PBEsol gives the (001) surface of Sc3GeTe2 (space group Fddd) (6.0 Å film) a workfunction of 3.77 eV. AM05 gives a neutral Fe-on-Ti antisite in Ti3FeAl3Si2 (space group P31m) (27-atom cell, from the pure elements) (remark: doubtful: it includes the strain energy of another functional's geometry) a ΔEf of 1.77 eV. r2SCAN gives a neutral As-on-In antisite (site 4 of 4) in In4Ga4P3As5 (space group Pm) (32-atom cell, from the pure elements) a ΔEf of 1.81 eV. PBEsol gives the tetragonal Ni2AgCuIn8(110) surface (space group P422) (film 9.3 angstroms in thickness) (remark: doubtful) a mean density of states in a window of roughly ±0.2 eV centred on EF of 0.537 states/eV per atom. HSE06 gives tetragonal HfPb5O8 (space group P-4b2) (distant pair) a computed widest band gap in the vicinity of the Fermi level of 2.733 eV, a computed E_LUMO − E_HOMO of 2.733 eV and a pair binding energy (negative = bound) of -0.031 eV. r2SCAN gives the tetragonal CoNi2Cu(110) surface (space group P4/mmm) (film 3.5 angstroms in thickness) a magnetization M of 0.85 μB/atom. TM predicts that cubic SrCaPtAu (space group F-43m) has a mean density of states in a window of roughly ±0.2 eV centred on EF of 0.476 states/eV per atom and an average vF of 6.751 10⁵ m/s. rev-vdW-DF2 predicts that N substituting for C (site 5 of 7) in Ti3TaNb3C7 (space group R3m) (14.3% N) has a mean density of states in a window of roughly ±0.4 eV centred on EF of 0.334 states/eV per atom. HSE06+D3 predicts that a free-standing 2D crystal of rhombohedral platinum disulfide (PtS2) (space group R-3m) (2-layer-thick film) has a computed direct band gap of 2.420 eV and a hole eff. mass (directional harmonic avg.) of 0.973 m0. HSE06 gives the monoclinic MgCd3S3Se(010) surface (space group Cm) (film 4.1 angstroms in thickness) an ionization energy of 6.73 eV. r2SCAN+D3(BJ)+SOC gives a free-standing 2D crystal of rhombohedral MoSSe (space group R3m) (1-layer) a computed energy band gap of 1.60 eV. In experiments on MoSSe (Janus 1H monolayer, P3m1), the optical gap is 1.75 eV (monolayer, 77 K, photoluminescence). HISS gives the orthorhombic perovskite YGaO3(100) surface (film 11.1 angstroms in thickness) a computed energy band gap of 5.19 eV. HSE06 gives Rh substituting for Mg in MgC2 (space group P42/mnm) (1 in 16) a computed widest band gap in the vicinity of the Fermi level of 2.899 eV, a computed E_LUMO − E_HOMO of 2.899 eV, a total spin magnetic moment of the cell of 1 μ_B and a maximum local spin moment of 0.732 μ_B. vdW-DF-cx predicts that hexagonal CaY2Ag6 (space group P6/mmm) has a mean density of states in a window of roughly ±0.4 eV centred on EF of 0.596 states/eV per atom. PBEsol gives a slab cut parallel to the (110) plane of RuCuZn2 (approximately 8 Å thick, with Ag on the outermost Cu sites) a ⟨dNN⟩ of 2.526 angstrom, a vertical distance between the top and bottom atoms of 6.685 angstrom and a first-neighbor distance from a substitutional site to the film's host atoms of 2.624 angstrom. LDA gives tetragonal strontium thiogallate (SrGa2S4) (space group I422) a ΔEf of -1.40 eV atom⁻¹. HSE06 gives a neutral N_i center in rhombohedral Ga5AlN4P2 (space group R3) (simulation box of 24 atoms) a computed widest band gap in the vicinity of the Fermi level of 1.464 eV, a computed E_LUMO − E_HOMO of 1.464 eV, a total spin magnetic moment of the cell of 1 μ_B and a maximum local spin moment of 0.378 μ_B. r2SCAN+D4 gives a free-standing 2D crystal of trigonal InSiTe3 (space group P-31m) (2-layer-thick film) an ionization energy of 5.41 eV. PBEsol predicts that Zn10S2TeSe7 (space group C2) (middle pair) has a computed widest band gap in the vicinity of the Fermi level of 1.292 eV and a computed E_LUMO − E_HOMO of 1.292 eV. HSE06 gives the β-lead dioxide(110) surface (space group P4_2/mnm) (film 14.1 angstroms in thickness) (remark: doubtful: it includes the strain energy of another functional's geometry) a surface energy γ of 0.72 J/m^2. r2SCAN gives a neutral Ti_Mg center in orthorhombic MgTi4N5 (space group Immm) (50-atom simulation cell, with respect to the elemental phases) a ΔEf of -1.63 eV. GAM predicts that the monoclinic Pb6Se5Te(010) surface (space group C2/m) (film 13.1 angstroms in thickness) has a computed energy band gap of 1.01 eV. PBEsol predicts that tetragonal lanthanum vanadate has a modulus of rigidity (Hill average) of 34.74 GPa, an E_VRH of 94.69 GPa, a stiffness matrix element C11 of 197.6 GPa, a stiffness matrix element C12 of 37.39 GPa, a stiffness matrix element C13 of 76.77 GPa and a stiffness matrix element C33 of 295.4 GPa. r2SCAN gives the tetragonal Zr2NbAg(110) surface (space group P4/mmm) (film 9.6 angstroms in thickness) (remark: doubtful) a mean density of states in a window of roughly ±0.2 eV centred on EF of 1.162 states/eV per atom. HSE06 predicts that a Ge_In center (site 2 of 2) in orthorhombic In4GaB2As7 (space group Imm2) (1 of 8 replaced) has a computed E_LUMO − E_HOMO of 0.000 eV. TPSS gives orthorhombic Mg6S5Te (space group C222) an effective mass of electrons of 0.30 m0. r2SCAN predicts that a neutral V_Ca center (site 2 of 4) in orthorhombic Ca7Sn2GeN2 (space group Cmmm) (simulation box of 24 atoms) has a mean outward relaxation of the nearest neighbours around the defect of 0.217 angstrom and a maximum host-atom displacement of 0.263 angstrom. PBEsol predicts that the (100) surface of EuRh2Ge2 (space group I4/mmm) (8.2 Å film) has a surface energy γ of 1.61 J/m^2. PET-OMAD-S (machine-learned potential) predicts that Zn substituting for B in SrYBS4 (space group P21/m) (1 in 4) has an energy of substitution of 0.36 eV. MS-B86bl gives a neutral Sn_Ge center (next to 5 S and 1 Se) in triclinic Sn8Ge2S9Se (space group P1) (40-atom simulation cell, with respect to the elemental phases) (remark: doubtful: it includes the strain energy of another functional's geometry) a ΔEf of -0.23 eV. PBEsol gives a P_Te center (site 3 of 4) in trigonal MgCd5S2Te4 (space group P3m1) (1 of 12 replaced) (remark: doubtful) a total spin magnetic moment of the cell of 0.183 μ_B and a maximum local spin moment of 0.035 μ_B. PBEsol predicts that the (100) surface of CaMnSb2 (space group P4/nmm) (8.6 Å film) (remark: not the ground state) has a magnetization M of 0.60 μB/atom.